First-principles data

Within DFT (r2SCAN), ZnGa2GeAs4 in I-4 is found to have a net moment of 0.00 μB per atom.

tetragonal Mn2OCl2 in I-4m2 was studied in r²SCAN+U, where its energy of formation equals -1.68 eV per atom.

hexagonal LiIrB in P63/mmc was studied in DFT (r2SCAN), where its shear modulus equals 29 GPa and its Young's modulus equals 80 GPa.

tetragonal MgFe2Se4 in I-4 was studied in r²SCAN+rVV10, where its density equals 4.36 g/cm³ and its cohesive energy equals 3.82 eV/atom.

Within DFT (r2SCAN), CaSnSe2 in R-3m is found to have an electronic permittivity by r2SCAN of 8.76.

rhombohedral RbScS2 in R-3m was studied in G₀W₀@r²SCAN, where its calculated excess of the least direct gap over the band gap by G0W0, before the exciton equals 0.92 eV.

Within DFT (PBE), tetragonal LiPN2 in I-42d is found to have a bulk modulus of 135 GPa.

monoclinic CaMn2Cl6 in C2/m was studied in r²SCAN+rVV10, where its net moment equals 0.00 μB per atom.

CuAu-ordered CuAlSe2 in P-4m2 was studied in hybrid DFT (HSE06), where its volume equals 21.9 Å³ per atom. Experimentally, CuAlSe2 (I-42d) has a volume of 21.54 Å³/atom (diffraction).

monoclinic Nb6O12I7 in C2/m was studied in r²SCAN+rVV10, where its energy of formation equals -2.11 eV per atom.

orthorhombic CsWOF5 in Imm2 was studied in HSE06+D3, where its net moment equals 0.00 μB per atom.

Within r²SCAN+rVV10, NiV2Br6 in P2/m is found to have a calculated band gap of 0.50 eV.

silver hollandite (AgMn4O8) was studied in DFT (r2SCAN), where its energy of formation equals -1.84 eV per atom.

Within DFT (r2SCAN), trigonal MnFe2Co3 in P-3m1 is found to have a calculated band gap of 0.00 eV.

Within DFT (r2SCAN), monoclinic Cu2TcO4Cl3 in P21 is found to have a volume of 19.4 Å³ per atom.

orthorhombic LiTiCl3 in C222 was studied in r²SCAN+U+rVV10, where its net moment equals 0.00 μB per atom.

orthorhombic AgF4 in Cmce was studied in DFT (PBE), where its energy of formation equals -0.78 eV per atom.

double perovskite Ba2LuRuO6 was studied in DFT (PBE), where its volume equals 14.5 Å³ per atom. Measurements on Ba2LuRuO6 (Fm-3m) find a volume of 14.15 Å³/atom (diffraction).

cubic TiCoH6 in F-43m was studied in DFT (PBE), where its volume equals 6.6 Å³ per atom.

ZrMnRh2 in Fm-3m was studied in DFT (r2SCAN), where its energy of formation equals -0.77 eV per atom.

hexagonal BaRhPdZn3 in P-6m2 was studied in DFT (r2SCAN), where its energy of formation equals -0.45 eV per atom.

CsRbCaSi4 in P21/m was studied in hybrid DFT (HSE06), where its calculated least direct gap equals 2.21 eV.

orthorhombic BaSiN2 in I222 was studied in hybrid DFT (HSE06), where its calculated band gap equals 2.94 eV. As measured, BaSiN2 (Cmce) has an optical gap of 4.1 eV (roughly, at an unstated temperature).

orthorhombic Ti2Ni2GeSi in Pmc21 was studied in DFT (PBE), where its volume equals 13.6 Å³ per atom.